We ran r²SCAN on ordered ZrTe0.75Se0.25 in #6 and found that its electronic density of states near the Fermi level (within about 0.4 eV) is 0.420 states/eV per atom, its VRH shear modulus G is 50.34 GPa, its Hill-averaged Young's modulus is 128.0 GPa, its highest phonon frequency at q = 0 for the cell used in the calculation is 219.7 cm⁻¹, its Poisson's ratio (Voigt–Reuss–Hill average) is 0.272 and its polycrystalline P-wave velocity is 4.718 km s⁻¹.
We ran r²SCAN+rVV10 on a neutral Ta vacancy (VTa) in Ta2TiO6 in #136 (36-atom cell) and found that its electronic density of states near the Fermi level (within about 0.4 eV) is 0.216 states/eV per atom, its spin polarization near E_F is 46.45 %, its net μ_spin per cell is 2.971 μ_B and its max. atomic spin moment m_s is 0.679 μ_B.
We ran PET-OMat-S (machine-learned potential) on Pd substituting for As (6-fold site) in As2Se3 in C2/m (1 in 12) (remark: doubtful: it includes the strain energy of another functional's geometry) and found that its ΔE_sub is 0.10 eV.
We ran SevenNet-0 (machine-learned potential) on ScAgZnAl in #216 and found that its elastic constant C11 is 84.27 GPa, its elastic constant C12 is 86.08 GPa and its elastic constant C44 is 14.93 GPa.
We ran r²SCAN on the (010) surface of Sr2MgPt2Sn3 in Cm (11.1 Å film) and found that its electronic density of states near the Fermi level (within about 0.2 eV) is 0.412 states/eV per atom.
When a neutral Pt vacancy (VPt) (site 1 of 3) in PdPt3Ge2 in #26 (24-atom cell, from the pure elements) is calculated with r²SCAN, the formation energy E_f is 0.74 eV.
When a neutral Ni vacancy (VNi) (site 2 of 5) in TaNi14Ga in #123 (32-atom cell) is calculated with GGA-PBEsol, the electronic density of states near the Fermi level (within about 0.4 eV) is 1.260 states/eV per atom, the spin polarization near E_F is -39.02 %, the net μ_spin per cell is 9.556 μ_B and the max. atomic spin moment m_s is 0.684 μ_B.
We ran r²SCAN on Sr2AlNbO6 in Fm-3m and found that its unit-cell edge length a is 7.789 angstrom. Experimentally, it has a = 7.779 Å (295 K, X-ray powder diffraction).
We ran HISS on the (001) surface plane of ZrTiGe in #139 (22.3 Å film) and found that its calculated VBM–CBM gap is 0.00 eV.
When a Pt-for-Pd substitution (PtPd) in SrMgPdAg in #160 (1 in 8) is calculated with r²SCAN+rVV10, the electronic density of states near the Fermi level (within about 0.4 eV) is 0.355 states/eV per atom.
We ran HSE on the (10-10) surface plane of CaHgSn in #186 (12.5 Å film) (remark: doubtful) and found that its work function Φ is 4.10 eV.
When Sr2OTe in #63 is calculated with MS-B86bl (remark: doubtful: it includes the strain energy of another functional's geometry), the formation energy from the elements is -2.15 eV atom⁻¹.